Q: What does DFT (LDA) give for In3GaSe2S2 [R3m] (remark: without LO-TO splitting)?
A: The highest zone-center phonon is 295 cm-1.

Task: estimate the DFT-PBEsol result for Cu2AlBSe4 [I-4] (+1.5% uniaxial strain along [001]) (remark: without LO-TO splitting).
Answer: highest zone-center phonon 545 cm-1

Q: What does PET-MAD-S 1.6 (machine-learned potential) give for ZnCd4S2Te3 [R3m] (remark: without LO-TO splitting)?
A: The highest zone-center phonon is 300 cm-1.

Task: estimate the DFT-r2SCAN result for indium monotelluride-II (+2.4% isotropic strain within the (111) plane) (remark: without LO-TO splitting).
Answer: highest zone-center phonon 78 cm-1

Q: What does DFT-PBEsol give for tetragonal SrTiPt [P4/nmm] (remark: without LO-TO splitting)?
A: The highest zone-center phonon is 277 cm-1.

Task: estimate the r2SCAN+rVV10 result for rhombohedral Sc2SeTe2 [R-3m] (applied [1-100]–[11-20] shear of +2.25%) (remark: without LO-TO splitting).
Answer: highest zone-center phonon 271 cm-1

Task: estimate the r2SCAN+D3(BJ) result for cubic gallium tantalate [F-43m] (at the lattice parameters of GaVO4) (remark: without LO-TO splitting).
Answer: highest zone-center phonon 1250 cm-1

Task: estimate the BEEF-vdW result for Cs2SrCaI6 [Fm-3m] (remark: without LO-TO splitting).
Answer: highest zone-center phonon 160 cm-1

Task: estimate the DFT-HSE06 result for orthorhombic Cs2GeP2 [Ibam] (-1.2% isotropic strain within the (100) plane) (remark: without LO-TO splitting).
Answer: highest zone-center phonon 370 cm-1

Task: estimate the DFT-PBEsol result for monoclinic Li2LuYSe4 [P2/m] (at the lattice parameters of Li2LaYSe4) (remark: without LO-TO splitting).
Answer: highest zone-center phonon 243 cm-1

Q: What does DFT-PBEsol give for tetragonal calcium disulfide [I4/mcm] (remark: without LO-TO splitting)?
A: The highest zone-center phonon is 482 cm-1.

Q: What does PET-MAD-S 1.6 (machine-learned potential) give for trigonal MgLaCuP2 [P3m1] (remark: without LO-TO splitting)?
A: The highest zone-center phonon is 359 cm-1.

Task: estimate the DFT-r2SCAN result for orthorhombic ordered W0.75Mo0.25Ta2 [Immm] (remark: without LO-TO splitting).
Answer: highest zone-center phonon 217 cm-1

Task: estimate the SOGGA result for delafossite AgInO2 [R-3m] (remark: without LO-TO splitting).
Answer: highest zone-center phonon 603 cm-1
Experiment gives AgInO2 (R-3m) a highest zone-centre phonon of 614 cm⁻¹ (3-layer polytype, powder, Raman).

Q: What does DFT-r2SCAN give for rhombohedral ordered Mg0.5Cd0.5O [R-3m] (remark: without LO-TO splitting)?
A: The highest zone-center phonon is 518 cm-1.

Task: estimate the DFT-HSE06 result for tetragonal Ga4N2PAs [I-42m] (remark: without LO-TO splitting).
Answer: highest zone-center phonon 521 cm-1

Q: What does HSE12s give for hexagonal Fe3MgSn2 [P6/mmm] (remark: doubtful; without LO-TO splitting)?
A: The highest zone-center phonon is 276 cm-1.

Q: What does DFT (LDA) give for CaCd2ZnTe4 [R3m] (remark: without LO-TO splitting)?
A: The highest zone-center phonon is 231 cm-1.

Task: estimate the BLYP result for cubic NaTl2AlF6 [Fm-3m] (remark: without LO-TO splitting).
Answer: highest zone-center phonon 501 cm-1

Task: estimate the SevenNet-0 (machine-learned potential) result for delafossite CuInO2 [R-3m] (+2.4% shear strain between [0001] and [1-100]) (remark: without LO-TO splitting).
Answer: highest zone-center phonon 642 cm-1
Measurements on unstrained CuInO2 (3-layer polytype, R-3m) find a highest zone-centre phonon of 678 cm⁻¹ (powder, Raman).

Task: estimate the HSE12s+SOC result for TiAuIn2 [P4/mmm] (-2.4% uniaxial strain along [001]) (remark: without LO-TO splitting).
Answer: highest zone-center phonon 242 cm-1

Q: What does DFT-r2SCAN give for MoSi2-type Au2Al (+0.5% isotropic strain within the (001) plane) (remark: without LO-TO splitting)?
A: The highest zone-center phonon is 186 cm-1.

Q: What does MACE-MPA-0 (machine-learned potential) give for monoclinic Hf4CO [P2/m] (remark: without LO-TO splitting)?
A: The highest zone-center phonon is 454 cm-1.

Q: What does PET-OMat-S (machine-learned potential) give for monoclinic Y4Hf3ZrPb4 [C2/m] (at the lattice parameters of Y4Hf3ZrSb4) (remark: without LO-TO splitting)?
A: The highest zone-center phonon is 178 cm-1.

Q: What does SevenNet-l3i5+D3(BJ) (machine-learned potential) give for rhombohedral ordered GaSe0.5S0.5 [R3m] (remark: without LO-TO splitting)?
A: The highest zone-center phonon is 314 cm-1.
Experiment gives GaSe0.5S0.5 (alloy, layered hexagonal, P63/mmc) a highest zone-centre phonon of 340 cm⁻¹ (Raman spectroscopy).

Q: What does DFT-PBEsol give for TiSi2C3 [Pmm2] (remark: without LO-TO splitting)?
A: The highest zone-center phonon is 820 cm-1.

Q: What does rVV10 give for trigonal ordered PtS1.5Te0.5 [P3m1] (+3% isotropic strain within the (0001) plane) (remark: without LO-TO splitting)?
A: The highest zone-center phonon is 288 cm-1.

Q: What does rVV10 give for 1T-hafnium disulfide (applied [1-100]–[11-20] shear of +4.5%) (remark: without LO-TO splitting)?
A: The highest zone-center phonon is 324 cm-1.
When unstrained HfS2 (P-3m1) is measured, the highest zone-centre phonon is 338 cm⁻¹ (Raman at room temperature).

Q: What does DFT-HSE06 give for La2IrCuC [P4/mmm] (remark: without LO-TO splitting)?
A: The highest zone-center phonon is 812 cm-1.

Q: What does DFT-r2SCAN give for tetragonal Cd4SSeTe2 [P-42m] (applied [001]–[100] shear of +2.25%) (remark: without LO-TO splitting)?
A: The highest zone-center phonon is 239 cm-1.

Task: estimate the DFT-PBEsol result for rhombohedral NaCa2InCl6 [R3] (remark: without LO-TO splitting).
Answer: highest zone-center phonon 250 cm-1

Task: estimate the SevenNet-l3i5 (machine-learned potential) result for B2 titanium aluminide [Pm-3m] (remark: without LO-TO splitting).
Answer: highest zone-center phonon 347 cm-1